Computed values

Q: What does isotropic Eliashberg theory in r²SCAN give for PbPtZr6 in Pm-3?
A: The isotropic Eliashberg T_c is 5.3 K.

Task: estimate the isotropic Eliashberg theory in r²SCAN result for Al4GaNb in P6322 (spin-orbit: if heavy).
Answer: isotropic Eliashberg T_c 16.6 K

Task: estimate the isotropic Eliashberg theory in r²SCAN result for Mo4TcSiB2 in I4/mcm (spin-orbit: if heavy).
Answer: isotropic Eliashberg T_c 15.3 K

Q: What does isotropic Eliashberg theory in r²SCAN give for Mo19Si5 in Pmmm (spin-orbit: if heavy)?
A: The isotropic Eliashberg T_c is 2.1 K.

Task: estimate the Eliashberg theory (on r²SCAN's linear response, with PBEsol's spin-orbit correction) result for VRe in Pm-3m (spin-orbit: if heavy).
Answer: isotropic Eliashberg T_c 0.0 K, T_c (anisotropic Eliashberg, r2SCAN, any SOC correction included) 0.0 K, λ_e-ph 0.30, α²F-weighted log-average phonon energy from r2SCAN, including any correction for SOC 25.2 meV, γ (r2SCAN, with SOC correction if any) 2.73 mJ/(mol K²) and λ⟨ω²⟩ (r2SCAN, with any SOC correction) 236 meV²

Q: What does isotropic Eliashberg theory in r²SCAN give for Hf6CN5 in C2/m?
A: The isotropic Eliashberg T_c is 3.8 K.

Task: estimate the isotropic Eliashberg theory in r²SCAN result for Al3Pd5 in Pbam.
Answer: isotropic Eliashberg T_c 0.0 K

In the lab, TaV2 (Fd-3m) shows a superconducting temperature of 3.6 K (C-15).
Q: What does Eliashberg theory (on r²SCAN's linear response, with PBEsol's spin-orbit correction) give for C15 TaV2 in Fd-3m (spin-orbit: if heavy)?
A: The isotropic Eliashberg T_c is 10.0 K, the T_c (anisotropic Eliashberg, r2SCAN, any SOC correction included) is 12.5 K, the λ_e-ph is 0.89, the α²F-weighted log-average phonon energy from r2SCAN, including any correction for SOC is 18.8 meV, the γ (r2SCAN, with SOC correction if any) is 22.77 mJ/(mol K²) and the clean-limit λ_L (r2SCAN, SOC-corrected where applicable) is 91 nm.

Task: estimate the isotropic Eliashberg theory in r²SCAN result for W2ScC3 in P63/mcm.
Answer: isotropic Eliashberg T_c 0.0 K

Q: What does isotropic Eliashberg theory in r²SCAN give for RuGe in Pnma (spin-orbit: if heavy)?
A: The isotropic Eliashberg T_c is 0.3 K.

Task: estimate the isotropic Eliashberg theory in r²SCAN result for InMgLa6 in Fm-3m (spin-orbit: if heavy).
Answer: isotropic Eliashberg T_c 8.6 K

Task: estimate the isotropic Eliashberg theory in r²SCAN result for V2NbSi in P42/mmc.
Answer: isotropic Eliashberg T_c 16.8 K

Task: estimate the isotropic Eliashberg theory in PBEsol result for Ti5Al4MgN10 in P3m1.
Answer: isotropic Eliashberg T_c 14.3 K

Q: What does isotropic Eliashberg theory in r²SCAN give for Li3B4C4 in P2/m?
A: The isotropic Eliashberg T_c is 29.1 K.

Task: estimate the isotropic Eliashberg theory in r²SCAN result for Mg2YSi2 in P4/mmm (spin-orbit: if heavy).
Answer: isotropic Eliashberg T_c 0.0 K

Q: What does isotropic Eliashberg theory in r²SCAN give for SrGe2 in I41/amd (spin-orbit: if heavy)?
A: The isotropic Eliashberg T_c is 6.6 K.

Q: What does isotropic Eliashberg theory in r²SCAN give for In4NaSe5 in I4/m?
A: The isotropic Eliashberg T_c is 6.6 K.

Experiment gives ScTc2 (P63/mmc) a superconducting temperature of 10.9 K.
Q: What does isotropic Eliashberg theory in r²SCAN give for ScTc2 in Fd-3m?
A: The isotropic Eliashberg T_c is 13.1 K.

Q: What does isotropic Eliashberg theory in PBEsol give for Zr3Mo3SiC5 in R3m?
A: The isotropic Eliashberg T_c is 10.5 K.

Q: What does isotropic Eliashberg theory in r²SCAN give for Zr3ON in R-3?
A: The isotropic Eliashberg T_c is 5.5 K.

Q: What does isotropic Eliashberg theory in r²SCAN give for Ti8N7 in Fm-3m?
A: The isotropic Eliashberg T_c is 18.3 K.

Task: estimate the isotropic Eliashberg theory in r²SCAN result for MgLiNa2B6C6 in P312.
Answer: isotropic Eliashberg T_c 34.3 K

Q: What does isotropic Eliashberg theory in r²SCAN give for Pd8AuGe2 in C2/m?
A: The isotropic Eliashberg T_c is 0.0 K.

Q: What does isotropic Eliashberg theory in r²SCAN give for Nb3As2Te2 in R-3m?
A: The isotropic Eliashberg T_c is 4.7 K.

Q: What does isotropic Eliashberg theory in PBEsol give for InRh3Ca2 in R-3m?
A: The isotropic Eliashberg T_c is 0.7 K.

Experimentally, Zr (P63/mmc) has a superconducting temperature of 0.53 K (α, hcp).
Task: estimate the isotropic Eliashberg theory in r²SCAN result for α-Zr in P63/mmc.
Answer: isotropic Eliashberg T_c 1.4 K

Q: What does Eliashberg theory (on r²SCAN's linear response, with PBEsol's spin-orbit correction) give for NbTi2Te6 in P-31m (spin-orbit: if heavy)?
A: The isotropic Eliashberg T_c is 2.3 K, the T_c (anisotropic Eliashberg, r2SCAN, any SOC correction included) is 2.7 K, the λ_e-ph is 0.68, the α²F-weighted log-average phonon energy from r2SCAN, including any correction for SOC is 9.2 meV, the γ (r2SCAN, with SOC correction if any) is 20.65 mJ/(mol K²) and the clean-limit λ_L (r2SCAN, SOC-corrected where applicable) is 87 nm.

Q: What does isotropic Eliashberg theory in r²SCAN give for ordered Hf0.125Zr0.875N in Fm-3m?
A: The isotropic Eliashberg T_c is 13.4 K.

Task: estimate the isotropic Eliashberg theory in r²SCAN result for MgCaB4 in P6/mmm (spin-orbit: if heavy).
Answer: isotropic Eliashberg T_c 20.7 K

Task: estimate the isotropic Eliashberg theory in r²SCAN result for LiCdIn2 in P4/mmm (spin-orbit: if heavy).
Answer: isotropic Eliashberg T_c 1.3 K

Q: What does isotropic Eliashberg theory in r²SCAN give for In3PdRh2Ge4 in I4/mmm?
A: The isotropic Eliashberg T_c is 0.0 K.

Q: What does isotropic Eliashberg theory in r²SCAN give for Ti3B2N2 in R-3m?
A: The isotropic Eliashberg T_c is 0.2 K.